Calculated properties

GGA-PBEsol predicts that TlTeS [P21/c] has a volume of 27.7 Å^3/atom. r2SCAN meta-GGA predicts that CeRhIn [P-62m] (-1.5% biaxial strain in the (0001) plane) has a volume of 21.6 Å^3/atom. DFT-LDA predicts that tetragonal CS2 [P42/mnm] has a volume of 23.0 Å^3/atom. PET-OMat-S (machine-learned potential) gives monoclinic MgV2P2O10 [C2/m] (under uniaxial strain of -1% in the [010] direction) a volume of 12.1 Å^3/atom. PET-MAD-S 1.6+D3(BJ) (machine-learned potential) gives monoclinic YInCl6 [C2] a volume of 28.3 Å^3/atom. DFT-LDA gives Sc3NiZn2 [P4/mmm] a volume of 16.1 Å^3/atom. r2SCAN meta-GGA gives trigonal TiTaNbN3 [P3m1] a volume of 10.3 Å^3/atom. MACE-MPA-0 (machine-learned potential) gives monoclinic BaFe2P4O14 [C2/c] (remark: not the ground state) a volume of 13.2 Å^3/atom. In the lab, it shows a volume of 12.44 Å³/atom (298 K, diffraction). optB88-vdW gives cubic Mg6SnSiNF [F-43m] (under uniaxial strain of -1.6% in the [111] direction) a volume of 16.9 Å^3/atom. SevenNet-0 (machine-learned potential) predicts that Mn2PtNiN [P4/mmm] (at 10 GPa) has a volume of 10.6 Å^3/atom. HSE06 hybrid DFT gives orthorhombic La5P4S [Immm] a volume of 27.1 Å^3/atom. DFT-LDA gives CdCu2I4 [I-42m] a volume of 30.1 Å^3/atom. r2SCAN+D3(BJ) predicts that monoclinic VW2S6 [Cm] has a volume of 17.5 Å^3/atom. r2SCAN meta-GGA gives tetragonal Co2WAl2 [I4/mmm] (remark: doubtful) a volume of 13.7 Å^3/atom. SevenNet-l3i5 (machine-learned potential) gives BaPbIn4O8 [Pm] a volume of 20.0 Å^3/atom. GGA-PBEsol predicts that rhombohedral ordered Mg0.25Cd0.75S [R3m] has a volume of 24.2 Å^3/atom. MACE-MPA-0 (machine-learned potential) predicts that SrNiCuZn [R3m] has a volume of 20.8 Å^3/atom. HSE12s predicts that monoclinic LuC2 [C2/c] has a volume of 13.1 Å^3/atom. PET-OMat-S (machine-learned potential) predicts that cubic Rb2InBiCl6 [Fm-3m] has a volume of 37.3 Å^3/atom. r2SCAN meta-GGA predicts that monoclinic NbW6 [C2/m] has a volume of 16.2 Å^3/atom. SevenNet-0 (machine-learned potential) gives Cr2Rh3Cu [P4/mmm] a volume of 13.2 Å^3/atom. r2SCAN meta-GGA gives tetragonal Pd8Li [I4/mmm] a volume of 14.6 Å^3/atom. GGA-PBEsol predicts that orthorhombic Pt8Cu3AgGa4 [Immm] (under 10 GPa pressure) has a volume of 13.6 Å^3/atom. MACE-MPA-0 (machine-learned potential) predicts that hexagonal LaF3 [P63/mmc] has a volume of 14.0 Å^3/atom. In the lab, it shows a volume of 13.70 Å³/atom (diffraction). GGA-PBEsol gives reidite (ZrSiO4) (under 16 GPa pressure) a volume of 9.2 Å^3/atom. In the lab, ZrSiO4 (I41/a) at ambient pressure shows a volume of 9.81 Å³/atom (diffraction). HSE06 hybrid DFT predicts that trigonal Pd2AuAgSn4 [P-3m1] (under uniaxial strain of +1% in the [0001] direction) has a volume of 21.5 Å^3/atom. GGA-PBEsol gives orthorhombic ordered SrMg0.25Zn0.75Ge [Imm2] a volume of 24.4 Å^3/atom. GGA-PBEsol gives monoclinic ordered Ba0.5Ca0.5Rh2In [P2/m] (+2.4% biaxial strain parallel to (001)) a volume of 24.3 Å^3/atom. r2SCAN meta-GGA predicts that LaY3Co2In2 [Cm] (+1% biaxial strain in the (001) plane) has a volume of 25.0 Å^3/atom. GAM gives tetragonal ordered SnS0.5Se0.5 [P-4m2] (remark: doubtful: it relaxed to a cell whose proportions differ from the given one's by over 8%) a volume of 33.5 Å^3/atom. rVV10 gives monoclinic C4H8N2OS [P21/c] a volume of 9.6 Å^3/atom. Experiment gives C4H8N2OS (P21/c) a volume of 10.29 Å³/atom (298 K, diffraction). GGA-PBEsol predicts that rhombohedral MgCd2Zn4Te7 [R3m] (+1.5% biaxial strain parallel to (0001)) has a volume of 31.0 Å^3/atom.